Computed values

- L10 NiFe(110) (P4/mmm, No. 123), thickness t = 8.8 Å: DFT-PBE (remark: doubtful: it includes the strain energy of another functional's geometry) surface formation energy 2.38 J m⁻²
- Cd2MgSe3 (I-4m2), (100) surface, 6.4 Å film: DFT-PBEsol EA 3.98 eV
- Cd5Sn (R32), neutral Cd vacancy (next to 10 Cd and 2 Sn), 24-atom cell: DFT-PBEsol (remark: doubtful) average DOS within approximately ±0.4 eV of the Fermi level 0.359 states/eV per atom
- SnSSe (P3m1, No. 156), neutral tin-site vacancy (next to 6 Se), 24-atom host supercell, chemical potentials taken from the elemental phases: SevenNet-l3i5+D3(BJ) (machine-learned potential) E_form 2.67 eV
- monoclinic calcium dicarbide-II(010), thickness t = 4.1 Å: PBE0@PBE ionization potential (IP) 7.19 eV
- tetragonal gamma-lithium aluminium oxide(001), thickness t = 4.7 Å: DFT-PBEsol EA 2.58 eV
- tin(II) oxide (Pmn2_1, No. 31), atomically thin sheet, 4L: DFT-HSE06 computed band-gap energy 2.35 eV; vs observed: SnO (P4/nmm): optical gap 4.2 eV (nanostructure, 1 layer, electron energy-loss onset)
- RuFe2Ni (P4/mmm), (110) surface, 4.2 Å film: DFT-r2SCAN (remark: doubtful: it includes the strain energy of another functional's geometry) surface formation energy 2.19 J m⁻²
- elemental lithium (Fm-3m, No. 225): DFT-PBEsol mean atomic volume 20.4 A^3/atom; vs observed: volume 21.35 Å³/atom (diffraction)
- ferroelectric lithium metaniobate (R3c, No. 161): SevenNet-0 (machine-learned potential) mean atomic volume 11.1 A^3/atom; vs observed: volume 10.62 Å³/atom (diffraction)
- SnBiSbTe4 (R3m), Pb substituting for Bi, 1 in 4: DFT (LDA) (remark: doubtful: it includes the strain energy of another functional's geometry) substitutional energy -0.13 eV
- Ti2CSn MAX phase (P6_3/mmc, No. 194), niobium dopant on a titanium site, (0001) biaxial strain ε∥ = +1.6% (ordered-cell indexing), 1 of 16 sublattice sites: DFT-PBEsol average DOS within approximately ±0.4 eV of the Fermi level 0.513 states/eV per atom